CsO (Cmce), +1.5% uniaxial strain along [010] by HSE06 hybrid DFT -> theoretical bandgap energy 3.3 eV
HfV5 (Cmmm), on the lattice of NbV5 by HSE06 hybrid DFT -> theoretical bandgap energy 0.0 eV
tetragonal GaAsO4 (I4_1/amd, tetragonal) by DD-RSH-CAM -> theoretical bandgap energy 5.4 eV
AuGaTe2 (P1) by r2SCAN+rVV10 -> theoretical bandgap energy 0.5 eV
CaC2-type BaO2 by HSEsol -> theoretical bandgap energy 3.6 eV
rhombohedral NiSnF6 (R-3, rhombohedral), at 2.5 GPa by HSEsol -> theoretical bandgap energy 5.2 eV
tetragonal TiPd2Cu (I4/mmm, tetragonal), on the lattice of HfPd2Cu by r2SCAN+SOC -> theoretical bandgap energy 0.0 eV
BaSrPdPtH8 (Cm) by DD-RSH-CAM -> theoretical bandgap energy 3.3 eV
CuAgHgSnSe4 (I-4) by DFT-LDA -> theoretical bandgap energy 0.0 eV
orthorhombic Mg2SbN3 (Cmc2_1, orthorhombic), on the lattice of Mg2AsN3 by DD-RSH-CAM -> theoretical bandgap energy 3.9 eV
orthorhombic BeCdO2 (Pmc2_1, orthorhombic) by HSE06 hybrid DFT -> theoretical bandgap energy 2.8 eV
orthorhombic Li2SnO3 (Cmmm, orthorhombic), +2.4% uniaxial strain along [100] by HSE06 hybrid DFT -> theoretical bandgap energy 4.1 eV
orthorhombic CaCuAg (Imma, orthorhombic) by HSE06 hybrid DFT -> theoretical bandgap energy 0.0 eV
PtAu2Al (I-4m2) by HSE06 hybrid DFT -> theoretical bandgap energy 0.0 eV
rhombohedral ordered In0.6Al0.4P0.6Sb0.4 (R3m, rhombohedral), +0.75% shear strain between [11-20] and [0001] by AM05 -> theoretical bandgap energy 0.0 eV
monoclinic ordered W0.5Mo0.5Te1.25Se0.75 (Pm, monoclinic) by r2SCAN+rVV10 -> theoretical bandgap energy 0.9 eV
rhombohedral GeSe (R-3m, rhombohedral) by HSE06 hybrid DFT -> theoretical bandgap energy 0.2 eV; vs measured: GeSe (Pnma): band gap = 1.2 eV (optical)
orthorhombic CaTlAlS4 (Cmcm, orthorhombic), on the lattice of CaInAlS4 by B3LYP -> theoretical bandgap energy 2.2 eV
Ga2NAs (P3m1), +1% biaxial strain in the (0001) plane, other dimensions held by HISS -> theoretical bandgap energy 0.0 eV
orthorhombic ordered Mg0.75Cd0.25F2 (Immm, orthorhombic) by TPSSh -> theoretical bandgap energy 6.4 eV
tetragonal ordered In0.4Al0.6Sb (I-4m2, tetragonal) by revPBE0 -> theoretical bandgap energy 2.0 eV
B3PAsSb (Cm) by HSE06 hybrid DFT -> theoretical bandgap energy 1.3 eV
tetragonal Ti2VBi (P4/mmm, tetragonal) by HSEsol+SOC -> theoretical bandgap energy 0.0 eV
VZnAl2 (I-4m2) by HSE06 hybrid DFT -> theoretical bandgap energy 0.0 eV